Computed values

HSE06 run on ordered Mg0.75Zn0.25O (space group P4/mmm, #123) (remark: doubtful: it includes the strain energy of another functional's geometry) finished: energy relative to the Pm-3m phase = 1.38 meV/atom
PBEsol run on InAuNi (space group Imma, #74), +3% uniaxial strain parallel to [010] finished: volume = 18 Å³/atom
PBEsol run on CdSr2O3 (space group Imm2, #44), +2.4% biaxial (001) strain at constant perpendicular cell length finished: average in-plane stress (tensile positive) = 4.673 GPa
HSE06 run on hcp Ru (space group P63/mmc) finished: DOS within ~0.2 eV of EF = 0.577 states/eV per atom, average vF = 9.345 10⁵ m/s
PBEsol run on AgPdH3 (space group P63/mmc), on the lattice of KPdH3 (remark: without LO-TO splitting) finished: highest optical phonon frequency at Γ = 1405 cm^-1
HSE06 run on TlK2RbCl4 (space group P2/m, #10) finished: electron effective mass m* = 0.67 m₀
AM05 run on rutile magnesium fluoride finished: calculated lowest direct bandgap = 6.861 eV; vs experiment: band gap = 12.4 eV (reflectance)
PET-OMat-S+D3(BJ) (machine-learned potential) run on ordered Ba0.5Ca0.5As (space group P-6m2, #187) finished: frequency of the lowest Γ-point optical mode (negative values denote imaginary frequencies) = 84.03 cm^-1
PBEsol run on AlHfNi6 (space group P-6m2, #187) finished: DOS within ~0.2 eV of EF = 0.905 states/eV per atom, G_VRH = 71.36 GPa, isotropic Young's modulus in the Voigt–Reuss–Hill (VRH) scheme = 191.3 GPa, C11 = 298.4 GPa, C12 = 157.7 GPa, C13 = 134.7 GPa
PBEsol run on Mo5V3 (space group P4/mmm, #123), -0.5% (001) biaxial strain finished: DOS within ~0.2 eV of EF = 0.560 states/eV per atom, ΔE vs. the undeformed cell = 1.041 meV/atom, average in-plane stress (tensile positive) = -2.500 GPa
AM05 run on ZnIn3PTe4 (space group P1) (remark: doubtful: it includes the strain energy of another functional's geometry) finished: formation enthalpy = -0.3 eV atom⁻¹
PBEsol run on Zn3Pb2S3Se2 (space group R3m, #160) finished: formation enthalpy = -0.5 eV atom⁻¹
r2SCAN run on AlCu6Zr (space group P4/mmm, #123) (remark: doubtful: two programs disagree under PBEsol) finished: a = 3.994 Å, c lattice constant = 6.699 Å
WC run on MoSe2 (space group P42/mnm) finished: volume = 21 Å³/atom
PBEsol run on ordered ZrIn0.5Al0.5 (space group P4/mmm, #123) finished: DOS within ~0.2 eV of EF = 0.689 states/eV per atom, average vF = 4.016 10⁵ m/s, G_VRH = 55.97 GPa, isotropic Young's modulus in the Voigt–Reuss–Hill (VRH) scheme = 143.0 GPa, C11 = 177.8 GPa, C12 = 70.98 GPa
HSE06 run on Ag2BaSiS2Te2 (space group C2, #5), +0.8% (001) biaxial strain finished: maximum first-shell Si–neighbour separation r_max = 2.115 Å, strain component in the direction normal to (001) = -0.460 %
AM05 run on lead(II) chloride (PbCl2) (space group P21/m, #11), +1.5% (100) biaxial strain finished: frequency of the lowest Γ-point optical mode (negative values denote imaginary frequencies) = 36.69 cm^-1
PBEsol run on ferroelectric sodium nitrite, at 2.5 GPa (remark: without LO-TO splitting) finished: highest optical phonon frequency at Γ = 1355 cm^-1; vs experiment: NaNO2 (ferroelectric, Imm2) at ambient pressure: highest zone-centre phonon = 1320 cm⁻¹ (298 K, A1 internal mode nu1, only TO modes listed)
HSE06 run on B19 VPt (space group Pmma), +1.6% uniaxial strain along [010], other dimensions held finished: calculated energy gap = 0.0 eV
GW (G0W0@r2SCAN) run on SnAs2Se4 (space group R-3m) finished: calculated lowest direct bandgap = 0.667 eV
LDA run on ordered In0.25Al0.75Sb (space group P-43m, #215) finished: calculated energy gap = 0.9 eV
AK13 run on InYSSe (space group R3m, #160) finished: electron effective mass m* = 0.73 m₀
DD-r2SCANH run on InAl5As3P3 (space group P3m1) finished: calculated energy gap = 1.5 eV
PBEsol run on PtCoB2 (space group Amm2, #38) finished: bulk elastic modulus = 305 GPa
r2SCAN run on Al3In3PSb5 (space group P3m1, #156) finished: formation enthalpy = -0.3 eV atom⁻¹
HSE06 run on GaAlMg3O6 (space group R3m, #160) finished: calculated energy gap = 4.8 eV
MS2 run on GaAgPt2 (space group I4/mmm, #139) finished: calculated energy gap = 0.0 eV
r2SCAN run on MgTi2Zr (space group P4mm) (remark: doubtful) finished: average vF = 1.986 10⁵ m/s
MACE-MPA-0 (machine-learned potential) run on IrGe (space group P213, #198) finished: volume = 15 Å³/atom; vs experiment: IrGe (Pnma): volume = 15.37 Å³/atom (diffraction)
r2SCAN run on zinc telluride (ZnTe) (space group Pnma, #62) (remark: doubtful: it relaxed to a cell whose proportions differ from the given one's by over 8%) finished: volume = 30 Å³/atom; vs experiment: ZnTe (F-43m): volume = 28.22 Å³/atom (diffraction)
MACE-MPA-0 (machine-learned potential) run on Ta2CO (space group P4/mmm, #123) finished: C44 = 87.37 GPa, Poisson's ratio (Hill) = 0.357, longitudinal wave velocity of the polycrystalline aggregate = 6.327 km s⁻¹, polycrystalline transverse sound velocity = 2.983 km s⁻¹, Debye temperature ΘD from the average sound velocity = 447.1 K
HSE06 run on KLaIn2I6 (space group R3) finished: calculated lowest direct bandgap = 3.266 eV